LaPa$_{7}$O$_{19}$ (space group R3m, No. 160)
functional: HSEsol
enthalpy of formation: -3.85 eV per atom

Hf$_{2}$CN (space group P4/mmm, No. 123)
functional: r2SCAN
v$_{F}$ (rms): 9.75 10⁵ m/s
plasma frequency along the a axis: 6.41 eV
ω$_{p}$,b: 6.41 eV
c-axis plasma energy ħω_p: 6.85 eV

Mo$_{16}$S$_{31}$ (space group R3m, No. 160)
functional: DD-RSH-CAM with spin-orbit coupling
calculated bandgap energy: 1.04 eV

beta-thorium disilicide
functional: r2SCAN
cell volume per atom: 20.4 Å³/atom
measured: volume 19.35 Å³/atom (diffraction)

HgGa2SiP4 (space group Pmn21), temperature: 300, grain: 50
functional: HSE06
κ$_{L}$ along the highest-κ$_{L}$ direction (BTE, HSE06, 300 K): 13.54 W/m·K
isotopically pure mean κ$_{L}$ at 300 K (HSE06, BTE): 12.20 W/m·K
4ph share of the total scattering rate of heat-carrying phonons at 300 K (HSE06 phonon BTE): 10.4 %
phonon mean-free-path at a normalised accumulated thermal conductivity of 0.5 at 300 K (Peierls–Boltzmann equation, HSE06): 553.7 nm
300 K lattice thermal conductivity (LTC) along a from the Peierls–Boltzmann equation using HSE06: 13.54 W/m·K
κ$_{lat}$ along the b axis at 300 K from the phonon Boltzmann equation in HSE06: 10.17 W/m·K

In2Te5(I) (space group Cc)
functional: an optimally tuned hybrid (PBE-based)
tuned short-range exact-exchange admixture: 24.4 %
quadratic spread of the Wannier function used to tune the functional: 3.58 Å²

AgBi$_{4}$Cu$_{3}$O$_{4}$Se$_{4}$ (space group P$\bar{4}$2m, No. 111)
functional: r²SCAN+rVV10
enthalpy of formation: -0.75 eV per atom

NaSrGe$_{2}$O$_{6}$ (space group Fm$\bar{3}$m, No. 225), (221) facet
functional: r²SCAN+rVV10
specific surface energy: 1.26 J/m²